Computed values

orthorhombic CaSc2O4 (calcium scandate) (No. 62), under uniaxial strain of +4.5% in the [010] direction / rigid-ion Morse (force field) / atomic volume: 12 Å³ per atom [experimental value: unstrained CaSc2O4 (Pnma): volume = 12.20 Å³/atom (diffraction)]
orthorhombic tridymite (silica) (No. 20) / HSE06 hybrid DFT / atomic volume: 16 Å³ per atom [experimental value: volume = 15.08 Å³/atom (diffraction)]